formula, symmetry, case, method, remark, result, experimental value
ordered Ga0.5Al0.5S, #62, -, PBEsol, -, average volume per atom 20.6 A^3/atom, -
SnPbSSe, #10, -1% [100] uniaxial strain, r2SCAN+rVV10, -, average volume per atom 26.5 A^3/atom, -
SnKS3, #2, -4.5% isotropic strain within the (001) plane, PBEsol, without LO-TO splitting, top zone-centre optical mode 469 cm^-1, -
Ga2Te5, #87, "+2.4% uniaxial deformation along [001], cell otherwise fixed", PET-OMAD-S (machine-learned potential), -, ΔE vs. the undeformed cell 3.562 meV atom⁻¹; uniaxial stress (tension positive) 1.566 GPa, -
Al3AuRu2, #123, in the unit cell of Ru2CuAl3, PBEsol, doubtful, electron-phonon coupling constant λ 0.152, -
stannite-type InMn2CuSe4, -, "-2.25% (001) biaxial strain, out-of-plane dimension fixed", r2SCAN, -, magnetic moment per atom 0.00 Bohr magnetons per atom, -
Ag2NaKC4N4, #10, -, PBE0, -, calculated direct band gap 5.376 eV, -
Al2In2PSb3, #160, -, r2SCAN, -, average volume per atom 29.8 A^3/atom, -
SnMgBr6, #148, -3% isotropic strain within the (0001) plane, r2SCAN, without LO-TO splitting, top zone-centre optical mode 226 cm^-1, -
InAl2P2Sb, P3m1, -, HSE06, doubtful: it includes the strain energy of another functional's geometry, E_form -0.37 eV atom⁻¹, -
TaRbSI4, #5, -, vdW-DF3-opt2, -, average volume per atom 36.5 A^3/atom, -
CuCdBa, #187, -, LDA, -, E_form -0.10 eV atom⁻¹, -
SnZnBa, #194, -, PBEsol, -, average volume per atom 30.4 A^3/atom, volume = 31.37 Å³/atom (diffraction)
InK2RbCl4, #10, -0.75% isotropic strain within the (001) plane, LDA, -, average volume per atom 29.6 A^3/atom, -
ordered Mg0.5Zn0.5O, #141, at p = 5 GPa, HSE06, -, calculated direct band gap 5.097 eV, "Mg0.5Zn0.5O (alloy, P63mc): band gap = 4.5 eV (film)"
NiCN2, #63, -, PBEsol, -, a 3.059 Å; b-axis length 5.258 Å; lattice constant c 9.177 Å; theoretical density 4.441 g/cm3; average distance from each atom to its closest neighbor 1.441 Å, -
TiLaMg6, #123, -, TPSS, not the ground state, E_form 0.07 eV atom⁻¹, -
L12 Ir3Ta, #221, at p = 2 GPa, LDA, without LO-TO splitting, top zone-centre optical mode 184 cm^-1, -
Ga2InRu6Nb3, #71, -, optPBE-vdW, -, E_form -0.39 eV atom⁻¹, -
GaPd3Ba2, #25, -, LDA, doubtful: it includes the strain energy of another functional's geometry, E_form -0.52 eV atom⁻¹, -
Mg2Na2PAs, #99, -, PET-OMAD-S (machine-learned potential), -, E_form -0.62 eV atom⁻¹, -
Cd2Cu2Ba2S5, #12, -, PBEsol, -, E_form -1.09 eV atom⁻¹, -
SnAl2ZnN4, #82, -, PBEsol, without LO-TO splitting, top zone-centre optical mode 701 cm^-1, -
AgCuZnPbSe4, I-4, -, r2SCAN, -, average volume per atom 25.5 A^3/atom, -